* ordered AlP0.5Sb0.5 (space group R3m, #160): GGA-PBEsol (remark: without LO-TO splitting) top optical phonon 427 cm-1
* wurtzite ZnS, +1% uniaxial deformation along [0001], cell otherwise fixed: Stillinger-Weber (force field) energy relative to the unstrained cell 0.599 meV/atom, uniaxial stress, positive in tension 0.983 GPa
* α-MoB2 (space group P6/mmm): GGA-PBEsol (remark: without LO-TO splitting) top optical phonon 848 cm-1
* ferroelectric LiNbO3 (space group R3c, #161), 4 GPa: GGA-PBE (remark: doubtful) mean electron mass 1.15 m_e
* half-Heusler YNiSb, 3 GPa: BLYP computed smallest direct gap 1.160 eV
* NiAgCu2 (space group I4/mmm, #139): optB88-vdW mean Fermi velocity 5.710 10⁵ m/s
* hexagonal LiI: GGA-PBEsol (remark: doubtful) thermal expansion coefficient along the c axis at 300 K 11.52 10⁻⁶/K; vs lab value: LiI (Fm-3m): linear thermal expansion coefficient = 59 10⁻⁶/K
* Lu (space group P63/mmc): r²SCAN resistivity times mean free path, ρλ (in the basal plane) 15.39 10⁻¹⁶ Ω m², resistivity times mean free path, ρλ (along c) 6.018 10⁻¹⁶ Ω m²
* anatase TiO2 (space group I41/amd), at 7.5 GPa: LDA mean electron mass 0.48 m_e; vs lab value: TiO2 (anatase, I41/amd) at ambient pressure: electron mass = 1 m_e (single crystal)
* HfTa2C3 (space group P-3m1, #164): r²SCAN volume 11.5 Å³/atom
* AgNi (space group P-3m1, #164): PET-OMat-S (machine-learned potential) bulk modulus 125 GPa
* zinc-blende InP (space group F-43m): LDA computed band gap 0.56 eV; vs lab value: band gap = 1.41 eV (zincblende, 0 K)
* SrCd2As2 (space group C2/m): GGA-PBE (remark: doubtful: the gap is so narrow that the bands may be crossed or inverted) computed band gap 0.12 eV
* K3AgCl4 (space group Pm-3m, #221): GGA-PBEsol energy of formation -1.53 eV/atom
* CsCl-type TiRu: PBE+SOC volume 14.6 Å³/atom; vs lab value: volume = 14.42 Å³/atom (diffraction)
* TiCuAl (space group I4mm, #107): GGA-PBEsol phonon-limited resistivity at 300 K 23.0 μΩ cm
* GaBP2 (space group P-4m2, #115), -1% (001) biaxial strain: GW (G₀W₀@PBE) computed smallest direct gap 1.436 eV
* c-BN: rev-vdW-DF2 computed smallest direct gap 8.814 eV; vs lab value: BN (hexagonal (layered), P63/mmc): smallest direct gap = 6.42 eV (film, 300 K, photocurrent excitation spectroscopy)
* MgBe2N2 (space group P-3m1, #164): PBE0 computed band gap 6.12 eV
* ordered AlAs0.5Sb0.5 (space group P-4m2, #115), uniaxial strain ε = +2.4% along [001]: GGA-PBEsol energy relative to the unstrained cell 2.878 meV/atom, uniaxial stress, positive in tension 1.541 GPa
* Al (space group Fm-3m), at 9 GPa: r²SCAN electron-phonon coupling constant λ 0.279, electrons' mean free path at 300 K 39.79 nm; vs lab value: Al (Fm-3m) at ambient pressure: electron–phonon coupling constant = 0.4
* sphalerite ZnTe: LAK volume 30.0 Å³/atom; vs lab value: volume = 28.22 Å³/atom (diffraction)
* Mg2Si (space group Fm-3m): GGA-PBE volume 21.5 Å³/atom; vs lab value: volume = 21.22 Å³/atom (diffraction)
* Mg2AgPdSb2 (space group P-4m2, #115): LDA volume 20.8 Å³/atom
* TiTaCN (space group P4/mmm, #123): MACE-MPA-0 (machine-learned potential) shear modulus (Hill average) 177.5 GPa, Young's modulus (Hill average) 446.8 GPa, elastic constant C11 566.7 GPa, elastic constant C12 250.0 GPa, elastic constant C13 131.5 GPa, elastic constant C33 622.2 GPa
* NaCl-type ScAs: r²SCAN phonon-limited resistivity at 300 K 17.4 μΩ cm; vs lab value: resistivity = 219 μΩ cm (powder, 300 K, four-lead)
* YSeH (space group P-6m2): PBE0@PBE computed smallest direct gap 3.455 eV
* AgAl3 (space group P-6m2, #187): optB88-vdW computed band gap 0.00 eV
* greenockite (CdS): GGA-PBEsol hole mass (harmonic mean over directions) 0.317 m_e, shear modulus (Hill average) 17.31 GPa, Young's modulus (Hill average) 47.49 GPa, elastic constant C11 86.07 GPa, elastic constant C12 52.78 GPa; vs lab value: hole mass = 0.8 m_e (300 K), shear modulus = 15 GPa (hexagonal, polycrystal, 293 K), Young's modulus = 42 GPa (hexagonal, 293 K, polycrystal average from single-crystal data), C11 = 84.32 GPa (hexagonal, single crystal), C12 = 52.1 GPa (hexagonal (6mm), single crystal)
* CsCl-type AuZn: LDA volume 14.9 Å³/atom; vs lab value: volume = 15.58 Å³/atom (diffraction)
* rutile ZnF2 (space group P4_2/mnm, #136): PBE0@PBE computed smallest direct gap 6.989 eV; vs lab value: band gap = 7.0 eV
* fcc Pt: r²SCAN elastic Debye temperature 212.5 K; vs lab value: Debye temperature = 234 K (0 K)